compound  symmetry  system  method  remark  result  experiment
rhombohedral MnPSe₃  R3̄, rhombohedral  on the r2SCAN+rVV10 structure  G₀W₀@r2SCAN  -  computed band gap 2.6 eV  optical gap = 2.27 eV (at an unstated temperature, by optical absorption)
Er₂CdS₄ spinel  -  on the r2SCAN structure  TASK  4f levels left out  computed band gap 2.4 eV  optical gap = 1.8 eV (spinel, approximate, optical absorption)
cubic Sr(NO₃)₂  Pa3̄, cubic  -  rev-vdW-DF2  -  isotropic shear modulus 13.4 GPa; Young's modulus of a randomly oriented polycrystal 35.8 GPa; polycrystalline Poisson's ratio ν 0.333; elastic constant C11 46.2 GPa; elastic constant C12 30.3 GPa; elastic constant C13 30.3 GPa  shear modulus = 11.5 GPa (293 K, Hill average of single-crystal elastic constants), Young's modulus = 36 GPa (298 K, Hill average of single-crystal elastic constants), Poisson's ratio = 0.302 (298 K, Hill average of single-crystal elastic constants), C11 = 42.55 GPa (293 K, ultrasonic), C12 = 29.21 GPa (293 K, ultrasonic)
Be4Si2O7(OH)2  Cmc21  -  B3LYP  -  computed direct band gap 8.06 eV  -
orthorhombic BaMnF₄  Cmc2₁, orthorhombic  -  LDA  -  unit-cell edge length a 4.162 angstrom; unit-cell parameter b 14.650 angstrom; c-axis lattice parameter 5.768 angstrom  a = 4.22 Å (on the paper's own axes)
C16 Zr2Ni  I4/mcm  -  PBEsol  -  bulk modulus K 130 GPa  bulk modulus = 119 GPa (CuAl2 (C16) type, extrapolated to 0 K)
orthorhombic CsSmCdSe₃  Cmcm, orthorhombic  on the r2SCAN+rVV10 structure  mBJ  4f levels left out  computed direct band gap 3.09 eV  band gap = 2.47 eV (single crystal, (010) face)
cubic KTaO₃  Pm3̄m, cubic  -  rVV10  -  unit-cell edge length a 4.036 angstrom  a = 3.989 Å (cubic perovskite)